Experiment gives CdTe (P63mc) a band gap of 1.47 eV (film, UV-Vis absorption).
Task: estimate the PBEsol+D3 result for wurtzite cadmium telluride.
Answer: computed width of the largest electronic gap close to E$_{F}$ 0.615 eV and computed electronic gap between occupied and empty levels 0.615 eV

Task: estimate the B3LYP result for CuIn3P2S2 (space group P-4m2).
Answer: computed width of the largest electronic gap close to E$_{F}$ 1.253 eV and computed electronic gap between occupied and empty levels 1.253 eV

Task: estimate the DD-r²SCANH result for Y3Sc2InN6 (space group Cm).
Answer: computed width of the largest electronic gap close to E$_{F}$ 1.728 eV and computed electronic gap between occupied and empty levels 1.728 eV

In the lab, undoped ZnSnP2 (I-42d) shows a band gap of 1.66 eV (298 K, direct).
Q: What does PBEsol give for a Nb substitutional on Sn in chalcopyrite zinc tin phosphide (1 in 8)?
A: The computed width of the largest electronic gap close to E$_{F}$ is 0.361 eV and the computed electronic gap between occupied and empty levels is 0.000 eV.

Task: estimate the LDA result for a neutral vacant N site (site 1 of 4) in orthorhombic ordered In$_{0.75}$Al$_{0.25}$N (space group Pmn2$_{1}$, No. 31) (32-atom cell).
Answer: computed width of the largest electronic gap close to E$_{F}$ 0.898 eV and computed electronic gap between occupied and empty levels 0.000 eV

As measured, BiPO4 (P21/c) has a band gap of 3.87 eV (powder, diffuse reflectance).
Q: What does PBE0 give for monazite-type bismuth phosphate (space group P2$_{1}$/c, No. 14)?
A: The computed width of the largest electronic gap close to E$_{F}$ is 6.119 eV and the computed electronic gap between occupied and empty levels is 6.119 eV.

Measurements on undoped MgGeO3 (Pbca) find an optical gap of 5.68 eV (polycrystal, 295 K, diffuse reflectance).
Q: What does LC-ωPBE give for a Fe substitutional on Ge in post-perovskite magnesium metagermanate (8.33% Fe) (remark: doubtful: the run may have ended in a false, metastable or unconverged electronic or spin state)?
A: The computed width of the largest electronic gap close to E$_{F}$ is 9.094 eV, the computed electronic gap between occupied and empty levels is 9.094 eV, the net μ$_{spin}$ per cell is 2 μB and the maximum spin magnetic moment on a single atom is 1.806 μB.

Measurements on undoped PbSe0.5Te0.5 (alloy, Fm-3m) find a band gap of 0.3 eV (300 K, optical gap).
Task: estimate the HSE06 result for As substituting for Se in Pb2SeTe (space group R3m) (1 in 7).
Answer: computed width of the largest electronic gap close to E$_{F}$ 1.022 eV and computed electronic gap between occupied and empty levels 0.000 eV

Q: What does HSE06 give for a neutral Si self-interstitial in trigonal Ba$_{3}$Fe$_{3}$Si$_{2}$TaO$_{14}$ (space group P321, No. 150) (46-atom cell) (remark: not the ground state; doubtful: the result may owe much to the strain of another method's geometry)?
A: The computed width of the largest electronic gap close to E$_{F}$ is 0.873 eV and the computed electronic gap between occupied and empty levels is 0.667 eV.

Q: What does HSEsol give for Co substituting for Rh in a sheet of RhAlCl6 (1 in 4)?
A: The computed width of the largest electronic gap close to E$_{F}$ is 3.178 eV and the computed electronic gap between occupied and empty levels is 3.178 eV.

Measurements on undoped Bi4Si3O12 (I-43d) find an optical gap of 4.35 eV (single crystal, transmission cut-off wavelength).
Q: What does HSE06 give for Co substituting for Si in Bi4Si3O12 (space group I-43d) (1 in 6) (remark: doubtful)?
A: The computed width of the largest electronic gap close to E$_{F}$ is 2.197 eV.

Task: estimate the r2SCAN result for neutral antisite As on the In sublattice (site 2 of 3) in triclinic In$_{3}$Al$_{3}$PAs$_{5}$ (space group P1, No. 1) (36-atom cell).
Answer: computed width of the largest electronic gap close to E$_{F}$ 0.854 eV and computed electronic gap between occupied and empty levels 0.854 eV

Task: estimate the r²SCAN+rVV10 result for a neutral vacant Zn site (site 3 of 3) in monoclinic Mg$_{3}$CdZn$_{3}$O$_{7}$ (space group Cm, No. 8) (28-atom cell).
Answer: computed width of the largest electronic gap close to E$_{F}$ 1.312 eV and computed electronic gap between occupied and empty levels 0.052 eV

Q: What does HSE06 give for a Pb substitutional on Sn in trigonal Ba$_{3}$MnSn$_{2}$O$_{9}$ (space group P-3m1, No. 164) (1 in 4)?
A: The computed width of the largest electronic gap close to E$_{F}$ is 1.823 eV, the computed electronic gap between occupied and empty levels is 1.823 eV, the net μ$_{spin}$ per cell is 6 μB and the maximum spin magnetic moment on a single atom is 2.779 μB.

In experiments on Sn0.125Ge0.875 (alloy, Fd-3m), the band gap is 0.49 eV (film, 4 K, photoluminescence peak).
Q: What does HSE06 give for tetragonal ordered Sn$_{0.125}$Ge$_{0.875}$ (space group P-4m2, No. 115)?
A: The computed width of the largest electronic gap close to E$_{F}$ is 0.338 eV and the computed electronic gap between occupied and empty levels is 0.338 eV.

Q: What does PBE0 give for neutral antisite Ga on the Al sublattice in monoclinic Ga$_{2}$AlAs$_{3}$ (space group P2$_{1}$, No. 4) (72-atom cell)?
A: The computed width of the largest electronic gap close to E$_{F}$ is 2.454 eV and the computed electronic gap between occupied and empty levels is 2.454 eV.

Q: What does r2SCAN give for a Te substitutional on Pt in pyrite platinum pernitride (1 in 8)?
A: The computed width of the largest electronic gap close to E$_{F}$ is 0.639 eV and the computed electronic gap between occupied and empty levels is 0.114 eV.

As measured, undoped GaTaO4 (P2/c) has a band gap of 4.61 eV (powder, diffuse reflectance).
Task: estimate the HSE06 result for a Pt substitutional on Ga in wolframite-type gallium tantalate (12.5% Pt).
Answer: computed width of the largest electronic gap close to E$_{F}$ 1.849 eV, computed electronic gap between occupied and empty levels 1.849 eV, net μ$_{spin}$ per cell 1 μB and maximum spin magnetic moment on a single atom 0.572 μB

Task: estimate the r2SCAN result for In2GaAlAs4 (space group I-42m).
Answer: computed width of the largest electronic gap close to E$_{F}$ 0.769 eV and computed electronic gap between occupied and empty levels 0.769 eV

Q: What does HSE06 give for tetragonal BeCdSe$_{2}$ (space group I-42d, No. 122)?
A: The computed width of the largest electronic gap close to E$_{F}$ is 2.778 eV and the computed electronic gap between occupied and empty levels is 2.778 eV.

Experiment gives undoped MgSe (zinc blende, F-43m) a band gap of 4.05 eV (300 K).
Q: What does LC-ωPBE give for a Te substitutional on Mg in B1 magnesium selenide (1 in 27)?
A: The computed width of the largest electronic gap close to E$_{F}$ is 6.098 eV and the computed electronic gap between occupied and empty levels is 6.098 eV.

Task: estimate the B3PW91 result for Ag2ZnSnS4 (space group I-42m).
Answer: computed width of the largest electronic gap close to E$_{F}$ 1.684 eV and computed electronic gap between occupied and empty levels 1.684 eV

Task: estimate the B3PW91 result for rhombohedral LaSAt (space group R-3m, No. 166).
Answer: computed width of the largest electronic gap close to E$_{F}$ 3.553 eV and computed electronic gap between occupied and empty levels 3.553 eV

Task: estimate the HSE06 result for an Al substitutional on Mg (site 1 of 3) in monoclinic Mg$_{3}$CdZn$_{2}$S$_{6}$ (space group Cm, No. 8) (1 in 9).
Answer: computed width of the largest electronic gap close to E$_{F}$ 3.115 eV and computed electronic gap between occupied and empty levels 0.000 eV